{"compound": "Fe2CuSrO5", "space_group": "Cmcm", "method": "r2SCAN+U", "atomic volume [Å³ per atom]": 11}
{"compound": "RhPb", "space_group": "Pm-3m", "method": "r2SCAN", "theoretical VBM–CBM gap [eV]": 0.0}
{"compound": "CrFeCuO4", "space_group": "Imma", "method": "r2SCAN+U", "density [g/cm³]": 5.39, "E_compound − E_competing phases [meV/atom]": 60, "density of states at the Fermi level [per eV per atom]": 0.19}
{"compound": "PdFe2Na3O6", "space_group": "C2/m", "method": "r2SCAN+U", "atomic volume [Å³ per atom]": 11}
{"compound": "Ni2LiF5", "space_group": "I4_1/amd", "method": "r2SCAN", "ΔHf [eV per atom]": -2.4}
{"compound": "GdAgTl", "space_group": "P63/mmc", "method": "PBE", "atomic volume [Å³ per atom]": 25}
{"compound": "V8MgO9", "space_group": "Pmmn", "method": "r2SCAN", "ΔHf [eV per atom]": -2.3}
{"compound": "Fe7Mn4Ge4", "space_group": "P-43m", "method": "PBE", "density [g/cm³]": 8.28, "E_compound − E_competing phases [meV/atom]": 36, "cohesive energy [eV per atom]": 4.40, "density of states at the Fermi level [per eV per atom]": 0.88}
{"compound": "Mg2PO4Cl", "space_group": "Pna2_1", "method": "r2SCAN", "ΔHf [eV per atom]": -2.7}
{"compound": "Na2OHI", "space_group": "Pnma", "method": "PBE", "compression modulus [GPa]": 11}
{"compound": "ThOS", "space_group": "P4/nmm", "method": "an optimally tuned hybrid (PBE-based)", "tuned short-range exact-exchange mixing parameter [%]": 28.7, "quadratic spread of the Wannier function used to tune the functional [Å²]": 2.40}
{"compound": "BiAgOS", "space_group": "Pmn2_1", "method": "HSE06", "theoretical VBM–CBM gap [eV]": 1.8, "measured": "BiAgOS (tetragonal ZrSiCuAs type, P4/nmm): band gap 1.5 eV (powder, diffuse reflectance UV-Vis)"}
{"compound": "Fe12ZnN4", "space_group": "Im-3", "system": "double counting: fixed, kelvin: 600", "method": "PBEsol+DMFT at 600 K with a fixed double counting, paramagnetic", "paramagnetic DMFT band gap [eV]": 0.0, "DMFT mass renormalization": 4.6, "Sommerfeld coefficient γ per formula unit from DMFT [mJ/(mol K²)]": 452.4, "long-lived local magnetic moment (DMFT) [μ_B]": 1.8, "instantaneous on-site magnetic moment m_inst (DMFT) [μ_B]": 2.40}
{"compound": "Cu2Mg Laves phase", "method": "r2SCAN", "atomic volume [Å³ per atom]": 14, "measured": "volume 14.42 Å³/atom (diffraction)"}
{"compound": "CuSe2S7", "space_group": "C2", "system": "nonmagnetic calculation", "method": "PBE", "ΔHf [eV per atom]": 0.0}
{"compound": "ReBaO4Cl", "space_group": "I-4", "method": "r2SCAN", "theoretical VBM–CBM gap [eV]": 4.0}